crystal	symmetry	system	method	result	experiment
CuCaF₄	I4/mcm	-	r2SCAN	magnetic moment 0.00 μB/atom	-
NiTi₄Si	P4/mcc	-	r2SCAN	volume 15.2 Å³/atom	-
CuSc₃Ge₃	C2/m	(10-1)-oriented surface	r²SCAN+rVV10	work function 3.57 eV	-
SnGeO₄	P-42₁m	-	r²SCAN+rVV10	shear modulus 118 GPa; Young's modulus 303 GPa	-
Al₂PdSr₂	Immm	(100)-oriented surface	the study of adsorption in HSE06 (starting from r²SCAN's structures)	adsorption energy of O by HSE06 -2.409 eV	-
CsCl-type GaNi	-	-	LDA	volume 11.5 Å³/atom	volume 12.02 Å³/atom (diffraction)
Zn₂K₃O₄	C2/c	-	r2SCAN	computed band gap 0.00 eV	-
Y₃SbO₇	Cmcm	start: r²SCAN	G₀W₀@r²SCAN	least direct gap by G0W0 from r2SCAN 5.77 eV; excess of the least direct gap over the band gap by G0W0 from r2SCAN 0.26 eV	-
NiSi₃P₄	I-42m	-	r²SCAN+rVV10	density 3.22 g/cm³; energy above competing phases -19 meV/atom; cohesive energy 4.49 eV/atom	-
BeCu₄Er	P-6m2	-	r2SCAN	shear modulus 45 GPa; Young's modulus 121 GPa	-
Ba24RhSn7O40	I-4	-	r2SCAN	formation energy -2.49 eV/atom	-
MnBa₂Te₃	Pnma	-	HSE06	computed band gap 2.06 eV	-
OsCePN	P4/nmm	-	r2SCAN	shear modulus 54 GPa; Young's modulus 139 GPa	-
tungstenite (tungsten disulfide)	P6₃/mmc	-	HSE06	computed least direct gap 2.24 eV; computed band gap with spin-orbit coupling 1.52 eV	smallest direct gap 1.97 eV (spectroscopic ellipsometry), band gap 1.35 eV (2H)
Be₆Cd₂₃GeSe₃₀	P1	-	HSEsol	formation energy -0.72 eV/atom	-
CrPdSbO₆	P4₂nm	-	r2SCAN	flatness of the equilibrium shape 1; share of the equilibrium shape on its main form of face 53 %; mean surface energy of the equilibrium shape 1.29 J/m²	-